Compound	Symmetry	System	Method	Remark	Result	measured
Ta2Nb2CN3	P3m1, trigonal	+1.5% biaxial strain parallel to (0001), zero out-of-plane strain	PET-OMat-S (machine-learned potential)	-	energy relative to the unstrained cell 11.30 meV/atom; mean in-plane stress, positive in tension 10.68 GPa	-
SrPbZr2O6	Pmm2, orthorhombic	in the CaPbZr2O6 lattice	HSE06@PBE	-	theoretical band gap 4.88 eV	-
fluorite-type SiO2	Fm-3m, cubic	-	DFT (LDA)	-	theoretical band gap 1.84 eV	SiO2 (amorphous, fused silica): band gap 9.0 eV (298 K)
MgLa2O4	I4/mmm, tetragonal	+2.4% [110] uniaxial strain, lateral dimensions fixed	DFT-PBE	-	energy relative to the unstrained cell 4.895 meV/atom; uniaxial stress, positive in tension 4.670 GPa	-
Hf3V2N5	Immm, orthorhombic	in the Hf3Zr2N5 lattice	DFT (LDA)	doubtful	spin polarisation near the Fermi level 15.30 %; largest spin moment on one atom 0.432 μB	-
ordered InSe0.75S0.25	P3m1, trigonal	-	WC	-	hole mass (harmonic mean over directions) 0.141 m_e	-
FeSe	P63/mmc, hexagonal	non-spin-polarized	DFT (LDA)	doubtful: it includes the strain energy of another functional's geometry	energy relative to the ferromagnetic start -70.20 meV per Fe atom	-
ZnGeO3	C2/c, monoclinic	under uniaxial strain of +3.6% in the [001] direction	DFT-PBE	-	energy relative to the unstrained cell 2.624 meV/atom; uniaxial stress, positive in tension 1.552 GPa	-
AgCuO	Cmme, orthorhombic	under uniaxial strain of +3.6% in the [001] direction	GW (G0W0@LDA)	doubtful: the step to a band edge, which was taken from another method's bands, may not hold here	theoretical smallest direct gap 0.943 eV	-
V3GeSe8	-	two-dimensional (2D) nanosheet, in-plane ε_xx = ε_yy = +2.4%	DFT-PBE	-	mean distance to the nearest neighbour 2.523 Å; height between the outermost atoms 3.001 Å; shortest distance from Se to its first shell of neighbours 2.508 Å; longest distance from Se to its first shell of neighbours 2.616 Å	-
InTeI	P21/c, monoclinic	-	PBE0@PBE	-	theoretical band gap 2.17 eV	-
ordered Ge2.5Sn0.5N4	Pm, monoclinic	-1% (100) biaxial strain	DFT (r2SCAN)	doubtful	hole mass (harmonic mean over directions) 3.732 m_e	-
TaN	P63/mmc, hexagonal	-1.5% (11-20) biaxial strain	DFT-PBE	-	volume 10.5 Å³ per atom	unstrained TaN (P63/mmc): volume 9.89 Å³/atom (diffraction)
WGeO4	P4/mmm, tetragonal	-	DFT-PBEsol	-	density of states within about 0.2 eV of the Fermi level 0.530 states/eV per atom	-
La3Co4In2Sn2	Immm	-	DFT-PBE	-	volume 22.5 Å³ per atom	-
Fe2Co3Ni3	Pmmm, orthorhombic	-	WC	doubtful: it includes the strain energy of another functional's geometry	formation energy -0.05 eV per atom	-